PBE predicts that In2GeHfO7 (Cm) (biaxially strained by -3% in the (001) plane) has an average volume per atom of 14.3 Å³/atom.
MACE-MPA-0 (machine-learned potential) gives NaYC2O6 (C2) (under uniaxial strain of +1.6% in the [100] direction) an average volume per atom of 12.6 Å³/atom.
PBEsol gives stannite-type CuZn2GaS4 an average volume per atom of 18.8 Å³/atom. As measured, it has a volume of 19.03 Å³/atom (299 K, diffraction).
SevenNet-0 (machine-learned potential) gives SiZr3O8 (R-3m) an average volume per atom of 10.6 Å³/atom.
LAK gives potassium copper trichloride (Pm-3m) an average volume per atom of 22.7 Å³/atom. Measurements on KCuCl3 (P21/c) find a volume of 24.06 Å³/atom (diffraction).
PBEsol predicts that InAlSn4C2 (P-6m2) has an average volume per atom of 19.4 Å³/atom.
MACE-MPA-0 (machine-learned potential) predicts that Ca2PbSnO6 (P4/mmm) has an average volume per atom of 14.4 Å³/atom.
MACE-MPA-0 (machine-learned potential) gives PtNiGeSi (Pmn21) an average volume per atom of 14.6 Å³/atom.
r²SCAN+rVV10 gives Cr3Mn3Zn2C2 (P4mm) (remark: doubtful) an average volume per atom of 12.3 Å³/atom.
SevenNet-0 (machine-learned potential) gives Sn3S2Se (C2/m) (chemically ordered, C2/m) an average volume per atom of 26.2 Å³/atom.
SevenNet-l3i5 (machine-learned potential) predicts that Zr2GeSiO8 (Cmm2) has an average volume per atom of 11.0 Å³/atom.
r2SCAN gives SrCeO3 (P3m1) (-4.5% biaxial strain in the (0001) plane) an average volume per atom of 14.7 Å³/atom.